Simulation summary

compound, space group, case, experiment, method, remark, result
orthorhombic BaCd2S3, No. 71, keeping the BaSr2S3 lattice, -, GGA-PBEsol, doubtful, average high-frequency dielectric constant 8.376; long-wavelength refractive index n_∞ averaged over polarisation directions 2.894
cubic CeAu2Al, No. 225, keeping the CeAu2In lattice, -, WC, doubtful, average band velocity magnitude at E_F 2.406 10⁵ m/s
orthorhombic BaZnOS, No. 63, -, "volume 19.47 Å³/atom (240 K, diffraction)", PET-MAD-S 1.6+D3(BJ) (machine-learned potential), -, volume per atom 19.2 Å3/atom
monoclinic Cs4AuI2Cl, No. 10, -, -, r²SCAN, doubtful, hole effective mass (harmonic mean over directions) 1.616 m_e
rutile NbO2, P42/mnm, at 2.5 GPa, -, SevenNet-0 (machine-learned potential), without LO-TO splitting, highest-frequency Γ mode without LO–TO splitting 621 1/cm
tetragonal Cs2Ba2AsSb, No. 99, under an applied pressure of 1 GPa, -, GGA-PBEsol, -, lowest optical-branch frequency at the BZ center (negative for an imaginary mode) 25.20 1/cm
tetragonal SrGa2SiN4, No. 121, -, -, GGA-PBEsol, -, electron effective mass 0.20 m_e
trigonal Hg8SeTe7, No. 156, -, -, HSE, -, formation energy per atom -0.27 eV per atom
orthorhombic InBAl3Sb5, No. 44, -, -, PET-OMat-S (machine-learned potential), -, Debye temperature from elastic constants 259.7 K
trigonal TaNbSi3C5, No. 156, under an applied pressure of 3 GPa, -, r²SCAN, -, relative volume variation -1.398 %
hexagonal Sc3Pt2Sn3, No. 189, -, -, GGA-PBEsol, -, incompressibility 106 GPa
trigonal Cs2NaTa3O9, No. 164, -, -, MACE-MPA-0+D3(BJ) (machine-learned potential), -, volume per atom 13.5 Å3/atom
tetragonal ScAgS2, No. 113, -, -, HSE, -, computed electronic band gap 1.69 eV
tetragonal W2GaSi3, No. 99, -, -, GGA-PBEsol, -, incompressibility 215 GPa
orthorhombic W3Ge4Si2, No. 21, -, -, GGA-PBEsol, -, density of states within about 0.2 eV of the Fermi energy 0.212 states/eV per atom; VRH shear modulus G 121.4 GPa; E_Hill 303.8 GPa; ν_VRH 0.251; polycrystalline P-wave velocity 5.631 km/s; shear sound speed (polycrystalline) 3.246 km/s
cubic InCuSb, No. 216, -, -, HSE, -, formation energy per atom -0.01 eV per atom
Sr2Fe2MnCoSi4, C222, -, -, PBEsol+SOC, -, magnetic moment per atom 0.18 μB/atom
rhombohedral LaScCS, No. 160, -, -, optB88-vdW, -, computed electronic band gap 0.27 eV
triclinic NaAg2BiBr3Cl3, No. 1, -, -, r²SCAN, without LO-TO splitting, highest-frequency Γ mode without LO–TO splitting 229 1/cm
cubic Ni4SnSiO8, No. 216, under an applied pressure of 2 GPa, -, rigid-ion Morse (force field), -, lowest optical-branch frequency at the BZ center (negative for an imaginary mode) 135.1 1/cm
6H-ZnS, P63mc, at 1.5 GPa, "ZnS (8-layer polytype, P63mc) at ambient pressure: volume 19.71 Å³/atom (diffraction)", MACE-MPA-0 (machine-learned potential), -, volume per atom 19.8 Å3/atom
rhombohedral Sr3W2O9, No. 166, -, -, GGA-PBEsol, -, volume per atom 12.6 Å3/atom
tetragonal In2Al2AsBi3, No. 115, -, -, TM, -, formation energy per atom 0.10 eV per atom
orthorhombic CuIrSiS4, No. 74, -, -, GGA-PBEsol, -, formation energy per atom -0.64 eV per atom
AgMn2InTe4, I-42m, -, -, GGA-PBEsol, -, computed electronic band gap 0.84 eV
monoclinic Ba2N2Br, No. 15, uniaxially strained by -1.6% along [100], -, r²SCAN, without LO-TO splitting, highest-frequency Γ mode without LO–TO splitting 1290 1/cm
Nb2Cr3Mo, R-3m, -, -, PET-OMat-S (machine-learned potential), -, lowest optical-branch frequency at the BZ center (negative for an imaginary mode) 151.8 1/cm
Sn2Pt2S6TeSe, Cm, -, -, HSE06+D3(BJ), -, hole effective mass (harmonic mean over directions) 0.473 m_e; VRH shear modulus G 32.16 GPa; E_Hill 79.49 GPa; maximum zone-centre vibrational frequency of the computational cell 356.9 1/cm; formation energy referenced to the Pm phases of SnPtS3Se and SnPtS3Te 2.016 meV/atom; ν_VRH 0.236
tetragonal InGaAl2N4, No. 82, "+3% biaxial strain in (001), no Poisson relaxation", -, mBJ, -, computed electronic band gap 2.73 eV
lautite (CuAsS), No. 62, -, -, GGA-PBEsol, without LO-TO splitting, highest-frequency Γ mode without LO–TO splitting 364 1/cm
wurtzite GaN, P63mc, +1.2% uniaxial strain along [1-100], "unstrained GaN (wurtzite, P63mc): band gap 3.4 eV (at Γ)", GGA-PBEsol, -, computed electronic band gap 1.84 eV
Ti5Rh4Al, P4/mmm, -, -, GGA-PBEsol, doubtful: the cell is unstable against strain in DFT, elastic modulus C11 184.3 GPa; elastic modulus C12 204.9 GPa; elastic modulus C13 160.3 GPa; elastic modulus C33 220.2 GPa; elastic modulus C44 59.74 GPa